Computed values

Crystal; Space group; System; Method; Remark; Result; observed
TiTe3; P2_1/m, #11; (100) face; rev-vdW-DF2; -; work function 4.88 eV; -
theta-CuAl2; I4/mcm; -; DFT (PBEsol); -; "shear modulus 44 GPa; Young's modulus 116 GPa"; shear modulus 41.4 GPa (4.2 K, ultrasonic pulse-echo), Young's modulus 103 GPa
LaCuW2O8; P-1, #2; -; r2SCAN meta-GGA; -; electronic permittivity by r2SCAN 4.91; -
YRhO3; Pnma, #62; (111) face; r2SCAN meta-GGA; may be polar; surface energy 2.01 J/m²; -
Co8MnRh15S32; R-3m; -; r2SCAN meta-GGA; the magnetic order is undecided; net magnetic moment 0.07 μB per atom; -
BaY2PdO5; P4/mbm, #127; -; HSE06 hybrid DFT; -; formation energy -2.80 eV per atom; -
Zr3NiAs2; Pnma; interstitial B; r2SCAN meta-GGA; -; "binding energy of one added B atom -0.55 eV; volume that one added B atom takes up 8.8 Å³; change of the cell's net moment with one B atom added 0.00 μB"; -
Ca2PdAl3; Cm; (001) surface; r2SCAN meta-GGA; -; surface energy 0.81 J/m²; -
C2O2N2Br2; P2_12_12_1, #19; -; r2SCAN+rVV10; -; "shear modulus 5 GPa; Young's modulus 13 GPa"; -
CsTlO2; R-3m; against: GaAs; G0W0 from r2SCAN; -; calculated band gap by G0W0 2.18 eV; -
LaThN2; R-3m, #166; -; r2SCAN meta-GGA; -; bulk modulus 155 GPa; -
AgSe2; Pa-3; -; r2SCAN+rVV10; -; "shear modulus 20 GPa; Young's modulus 53 GPa"; -
Cu3AlSe4; I-42m, #121; (001) face; r2SCAN meta-GGA; -; work function 5.93 eV; -
NaCa7Ta32O88; P312, #149; -; r2SCAN meta-GGA; -; volume 12.9 Å³ per atom; -
Cs2Pd2Hg; R-3m, #166; -; r2SCAN meta-GGA; -; calculated band gap 0.00 eV; -
SnS; Pnma; -; vdW-DF-cx; -; "exfoliation energy 37.2 meV/Å²; depth of a free layer's highest filled level below the vacuum's 4.65 eV; net moment of a free layer 0 μB per nm²; calculated excess of a free layer's least direct gap over its band gap 0.05 eV; calculated excess of a free layer's band gap over the crystal's 0.73 eV"; -
Ca2ZnWO6; P2_1/c, #14; -; r2SCAN (on a learned potential's structures, which DFT didn't relax again where its forces were small, with any size correction from that potential's own relaxations); -; migration barrier for interstitial H in all three directions 0.504 eV; -
CoNbTe2; P21/c; -; r2SCAN+rVV10; -; "barrier to sliding 5.04 meV/Å²; barrier to sliding, at the harder gap if there are two 5.04 meV/Å²"; -
ordered Mg0.5Cd0.5Te; I-42d, #122; -; r2SCAN+rVV10; -; bulk modulus 40 GPa; -
TiTa2B2; P4/mbm, #127; -; r2SCAN meta-GGA; -; volume 12.1 Å³ per atom; -
Zr5Al4; P6_3/mcm, #193; (11-22) face; r2SCAN meta-GGA; -; work function 4.02 eV; -
IrSbS; Pca2_1, #29; -; r2SCAN meta-GGA; -; bulk modulus 153 GPa; -
Ni3IrSi4; P21/m; (001) surface, no spin; RPBE; -; work function 4.39 eV; -
CeRu2B; Pnma, #62; (001) face; RPBE; on (001), next to B, Ce and Ru; "barrier to splitting gaseous N2 in RPBE 1.38 eV; energy of N2's fragments side by side in RPBE -1.43 eV"; -
Ba3O; Cmme, #67; -; r2SCAN meta-GGA; -; volume 55.5 Å³ per atom; -
monoclinic K2AgF4; -; -; r2SCAN meta-GGA; the magnetic order is undecided; "largest atomic moment 0.57 μB; magnetisation 0.09 T"; -
Si2BAs; I-42d, #122; (001) face; r2SCAN meta-GGA; -; surface energy 1.56 J/m²; -
Cd8Be8O15Se; C2; -; r2SCANh; -; net magnetic moment 0.00 μB per atom; -
SrAg2SiSe4; I222, #23; -; HSE06 hybrid DFT; -; calculated band gap 1.02 eV; -
VMo4Si3; I4/mcm, #140; (110) face; RPBE; on (110); barrier to splitting gaseous H2 in RPBE 0.00 eV; -
Y3Ni4P4; Immm, #71; -; r2SCAN meta-GGA; -; volume 15.4 Å³ per atom; -
Mg2ZnSe2S; Cc, #9; -; HSE06 hybrid DFT; -; calculated least direct gap 3.45 eV; -